DFT results

Ni7Si [Fm-3m]
functional: r²SCAN
atomic volume: 10.5 Å³ per atom

Mg3In2S6 [R3]
functional: HSE06
atomic volume: 24.9 Å³ per atom

Co2Fe [I4/mmm]
functional: r²SCAN
atomic volume: 11.2 Å³ per atom

NbPS [Immm]
functional: r²SCAN
atomic volume: 16.4 Å³ per atom
experiment: volume 16.08 Å³/atom (diffraction)

GaSe2 [P-1]
functional: r²SCAN+D4
atomic volume: 25.9 Å³ per atom

GeO16Si7 [P3_121]
functional: r²SCAN
atomic volume: 12.7 Å³ per atom

Cd4TeSe3 [I-42m]
functional: r²SCAN+rVV10
atomic volume: 29.9 Å³ per atom

Ir3Lu2Si5 [Ibam]
functional: r²SCAN
atomic volume: 16.1 Å³ per atom

HfSiS [P4/nmm]
functional: r²SCAN
atomic volume: 16.6 Å³ per atom
experiment: volume 16.52 Å³/atom (diffraction)

Hf2SbZr [Cmcm]
functional: r²SCAN
atomic volume: 22.5 Å³ per atom

Bi2O5S [Aem2]
functional: r²SCAN
atomic volume: 15.8 Å³ per atom

ThTc2Al10 [Cmcm]
functional: r²SCAN
atomic volume: 16.7 Å³ per atom

Pd3Pb2S2 [R-3m]
functional: r²SCAN+rVV10
atomic volume: 20.4 Å³ per atom

smithsonite (CO3Zn) [R-3c]
functional: r²SCAN+rVV10
atomic volume: 9.2 Å³ per atom
experiment: volume 9.39 Å³/atom (diffraction)

cubic SiV3
functional: r²SCAN
atomic volume: 12.8 Å³ per atom
experiment: volume 13.24 Å³/atom (diffraction)

spinel Co2S4Zn
functional: r²SCAN
atomic volume: 15.7 Å³ per atom

HfW7 [Im-3m]
functional: r²SCAN
atomic volume: 16.3 Å³ per atom

WC-type HfS
functional: r²SCAN
atomic volume: 17.1 Å³ per atom

Hf2O7Y2 pyrochlore
functional: PBE0
atomic volume: 13.0 Å³ per atom

Tl2V3O8 [P4bm]
functional: r²SCAN+U
atomic volume: 16.7 Å³ per atom

Au4Cs12K3 [Im-3m]
functional: r²SCAN
atomic volume: 81.3 Å³ per atom

CY [C2/m]
functional: rev-vdW-DF2
atomic volume: 17.8 Å³ per atom

PaVO5 [C2/c]
functional: r²SCAN+rVV10
atomic volume: 16.0 Å³ per atom

CuO12P3V2 [R-3c]
functional: r²SCAN+U
atomic volume: 12.0 Å³ per atom

Y2MgS3 [P-3m1]
functional: r²SCAN
atomic volume: 20.1 Å³ per atom

HfSnTe3 [Pnma]
functional: r²SCAN+rVV10
atomic volume: 32.8 Å³ per atom

Li4O12Ti5 [C2/c]
functional: r²SCAN+U
atomic volume: 10.4 Å³ per atom

Na2O5Ti2 [C2/m]
functional: HSE06
atomic volume: 13.7 Å³ per atom

CaCu2S3SeSi [Cm]
functional: r²SCAN
atomic volume: 20.4 Å³ per atom

KC2N3 [P21/c]
functional: r²SCAN
atomic volume: 15.2 Å³ per atom
experiment: volume 17.37 Å³/atom (diffraction)

Ag2GeTe4Tl2 [P2/c]
functional: r²SCAN+rVV10
atomic volume: 29.7 Å³ per atom

Ba3Hf2O7 [I4/mmm]
functional: r²SCAN
atomic volume: 15.8 Å³ per atom